DFT results

[PET-OMat-S (machine-learned potential)] Mg7ZnSe6Te2 (space group Amm2) (remark: without LO-TO splitting): highest Γ-point phonon frequency = 306 cm^-1
[MACE-MPA-0 (machine-learned potential)] SrTi₂GeO₆ (space group P4/mmm) (remark: without LO-TO splitting): highest Γ-point phonon frequency = 733 cm^-1
[PBE] chalcopyrite AgInTe₂ (remark: without LO-TO splitting): highest Γ-point phonon frequency = 154 cm^-1; vs observed: highest zone-centre phonon = 168 cm⁻¹ (far-infrared reflectivity)
[SevenNet-0+D3(BJ) (machine-learned potential)] GaSBr (space group Pmmn) (remark: without LO-TO splitting): highest Γ-point phonon frequency = 279 cm^-1
[PBEsol] ZnSnO3 (space group R32), at 5 GPa (remark: without LO-TO splitting): highest Γ-point phonon frequency = 666 cm^-1
[MEAM (force field)] Ti (space group P6/mmm), +1% equibiaxial strain in (10-10) (remark: without LO-TO splitting): highest Γ-point phonon frequency = 203 cm^-1
[LAK] InN (indium nitride), -1.5% strain applied along the [0001] axis (remark: without LO-TO splitting): highest Γ-point phonon frequency = 567 cm^-1; vs observed: InN (F-43m): highest zone-centre phonon = 457 cm⁻¹ (film, Raman scattering)
[GFN1-xTB (tight binding)] Al4P2AsSb (space group Pmm2), -2% biaxial strain in the (010) plane (remark: without LO-TO splitting): highest Γ-point phonon frequency = 422 cm^-1
[PBE] BeZnSeTe (space group P3m1), +1.5% biaxial strain in the (0001) plane, other dimensions held (remark: without LO-TO splitting): highest Γ-point phonon frequency = 481 cm^-1
[PBEsol] ZrS2, sheet, +1.5% biaxial strain in its plane (remark: without LO-TO splitting): highest Γ-point phonon frequency = 355 cm^-1
[PET-MAD-S 1.6 (machine-learned potential)] NaNbO₃ (sodium niobium oxide) (space group R3m) (remark: without LO-TO splitting): highest Γ-point phonon frequency = 615 cm^-1
[SevenNet-0 (machine-learned potential)] Nb₂TiO₆ (niobium titanium oxide) (space group P-3m1) (remark: without LO-TO splitting): highest Γ-point phonon frequency = 427 cm^-1
[PET-MAD-S 1.6 (machine-learned potential)] WS2, sheet, +0.75% biaxial strain in its plane (remark: without LO-TO splitting): highest Γ-point phonon frequency = 410 cm^-1
[PET-MAD-S 1.6 (machine-learned potential)] ordered Cd₀.₈Zn₀.₂Se (space group Imm2) (remark: without LO-TO splitting): highest Γ-point phonon frequency = 208 cm^-1
[PET-OMat-S (machine-learned potential)] Y₆ScInN₈ (yttrium scandium indium nitride) (space group P2/m) (remark: without LO-TO splitting): highest Γ-point phonon frequency = 559 cm^-1
[PBEsol] α-NiS (space group P6₃/mmc), biaxially strained by +2% in the (0001) plane, cell otherwise fixed (remark: without LO-TO splitting): highest Γ-point phonon frequency = 272 cm^-1; vs observed: unstrained NiS (R3m): highest zone-centre phonon = 370 cm⁻¹ (Raman)
[PBE] Sr₂TlAsI₂ (space group P-6m2), +0.75% equibiaxial strain in (0001) (remark: without LO-TO splitting): highest Γ-point phonon frequency = 161 cm^-1
[PBEsol] In2GaSb3 (space group P3m1) (remark: without LO-TO splitting): highest Γ-point phonon frequency = 204 cm^-1
[MEAM (force field)] Co (space group Fd-3m) (remark: without LO-TO splitting): highest Γ-point phonon frequency = 424 cm^-1
[PBEsol] ZnSiN₂ (space group R3m) (remark: without LO-TO splitting): highest Γ-point phonon frequency = 1000 cm^-1
[PBE] ordered Hg₀.₅Zn₀.₅S (space group R3m), biaxially strained by +3% in the (0001) plane, cell otherwise fixed (remark: without LO-TO splitting): highest Γ-point phonon frequency = 287 cm^-1
[PET-OMAD-S+D3(BJ) (machine-learned potential)] ZnSnN2 (space group R-3m) (remark: without LO-TO splitting): highest Γ-point phonon frequency = 585 cm^-1
[PBEsol] hexagonal-diamond Ge (space group P63/mmc) (remark: doubtful: the k-mesh, or the interpolation on it, may be too coarse; without LO-TO splitting): highest Γ-point phonon frequency = 293 cm^-1; vs observed: highest zone-centre phonon = 299 cm⁻¹ (4-layer polytype, powder, Raman)
[GFN1-xTB (tight binding)] ordered InP₀.₅As₀.₅ (space group P3m1), +2% equibiaxial strain in (0001) (remark: without LO-TO splitting): highest Γ-point phonon frequency = 340 cm^-1